formula; symmetry; system; theory; remark; ε_s; experimental value
BeZn2Se3; #156; under an applied pressure of 1 GPa; PBEsol+U+D3(BJ)-ATM; -; 8.9; -
CsRbPdH4; #47; -; DFT (PBEsol); -; 7.4; -
CsMg4PAs2; P4/mmm; -1% biaxial strain in the (100) plane; r2SCAN meta-GGA; -; 11.8; -
ZnAl2SiO6; R3; -; DFT (PBEsol); -; 12.3; -
Ga2Al3P3As2; Imm2; at 2 GPa; DFT (PBEsol); -; 11.7; -
ordered LuAl0.5In0.5O3; #14; -; DFT (PBEsol); -; 20.1; -
NaAg3ZrSe4; #215; (111) biaxial strain, ε = -2%; DFT (PBEsol); -; 7.5; -
Na3TlI4; #65; -; DFT (PBEsol); -; 9.8; -
Sr4N2ClI; R-3m; -; DFT (PBEsol); -; 15.5; -
BaSr2Zn3O6; C2; -; r2SCAN meta-GGA; -; 12.5; -
YSc2AlInN5; #8; -; DFT (PBEsol); -; 71.4; -
CsRb2I3; #164; -; DFT (PBEsol); -; 5.4; -
Li5NBr2; #71; -; DFT-LDA; -; 7.6; -
Cu2CdSiS4; Pmn21; at 2.5 GPa; r2SCAN meta-GGA; -; 9.0; -
Mg2Cd3S2Te3; Imm2; -; DFT (PBEsol); doubtful; 9.8; -
Li2O; Fm-3m; -; DFT (PBEsol); -; 7.5; static permittivity = 8.06 (by infrared reflectivity, on a single crystal)
ordered K0.25Na0.25Li0.5BeSb0.75P0.25; #8; -; DFT (PBEsol); doubtful; 15.4; -
ilmenite-type ZnGeO3; -; +3% (11-20) biaxial strain, out-of-plane dimension fixed; r2SCAN meta-GGA; -; 19.5; -
LiNbO3-type ZnTiO3; #161; -; r2SCAN+D3(BJ)-ATM; -; 33.3; ZnTiO3 (R-3): static permittivity = 21 (ceramic, at microwave frequency)
ordered In0.25Al0.75P0.75As0.25; #25; -; r2SCAN+D4; -; 10.3; -
tetragonal YNbO4; I41/a; -1.5% uniaxial strain along [001]; DFT (PBEsol); -; 21.8; -
ScBi2SbS6; #1; +2.4% uniaxial deformation along [001]; r2SCAN meta-GGA; -; 29.3; -
CsNaMg2As2; P4mm; -; DFT (PBEsol); doubtful; 13.7; -
ordered NaBeAs0.25P0.75; #107; -; r2SCAN+D3(BJ)-ATM; -; 11.8; -
Cs2MgH4; #139; (100) biaxial strain, ε = -1.2%; r2SCAN meta-GGA; -; 9.2; -
B3 BeS; -; -; r2SCAN meta-GGA; -; 7.1; -
ordered Cs0.5Rb0.5CaAs0.5Sb0.5; #99; -; r2SCAN meta-GGA; -; 11.0; -
Y2S3; Fddd; on the lattice of Sc2S3; DFT (PBEsol); doubtful; 17.1; -
Be3Zn2Se5; #160; -; DFT (PBEsol); -; 8.8; -
Sr4O2I3Br; Cm; -; r2SCAN meta-GGA; -; 10.3; -
CsRb2AgF4; #44; -; DFT (PBEsol); -; 8.5; -
ZrO2; Pca21; -; DFT (PBEsol); -; 26.2; ZrO2 (phase not stated): static permittivity = 25 (gate dielectric)